r²SCAN predicts that SrSnSe2 (space group Cm) has a theoretical band gap of 0.68 eV. rVV10 predicts that hafnium trisulfide (space group P2_1/m) (+5.4% shear deformation between [100] and [010]) (remark: without LO-TO splitting) has a highest-frequency Γ mode without LO–TO splitting of 491 cm-1. In the lab, unstrained HfS3 (ZrSe3 type, P21/m) shows a highest zone-centre phonon of 525 cm⁻¹ (Bu mode, S-S pair stretch, infrared transmission). revTPSS gives VWN2 (space group P-62m) a mean density of states in a window of roughly ±0.4 eV centred on EF of 0.498 states/eV per atom. HSE06 predicts that La2GaSi2 (space group P4/mbm) has a softest optical mode frequency at q = 0 (negative if unstable) of 60.73 cm-1. PBEsol+DMFT gives C11b Zr2Pd (+4.5% shear deformation between [110] and [001]) a maximum long-time d-shell magnetic moment in the paramagnetic phase of 0.026 μB, a maximum instantaneous local moment of a d shell of 0.796 μB and a quasiparticle mass enhancement of 1.008. r2SCAN+SOC predicts that scandium disilicide (space group Cmcm) has a mean atomic volume of 16.8 Å3/atom. In experiments on ScSi2 (P6/mmm), the volume is 15.02 Å³/atom (diffraction). PET-OMAD-S+D3(BJ) (machine-learned potential) predicts that KLiBeTe2 (space group P3m1) has a softest optical mode frequency at q = 0 (negative if unstable) of 62.21 cm-1. optB88-vdW gives Pb3Zn2S5 (space group R3m) a mh* (harmonic average over directions) of 0.703 m_0. PBEsol gives ZrTi3Au4 (space group P4mm) a heat of formation of -0.48 eV per atom. HSE06 predicts that YCoIn2 (space group Cmcm) has a mean atomic volume of 20.4 Å3/atom. MACE-MPA-0 (machine-learned potential) predicts that Pb4CGe3 (space group P-4m2) ((001)-plane biaxial strain: +3%) has an energy relative to the unstrained structure of 7.116 meV per atom and a mean in-plane stress σ∥ (positive = tensile) of 1.271 GPa. r²SCAN gives SrOsRuO6 (space group P312) a softest optical mode frequency at q = 0 (negative if unstable) of 104.4 cm-1.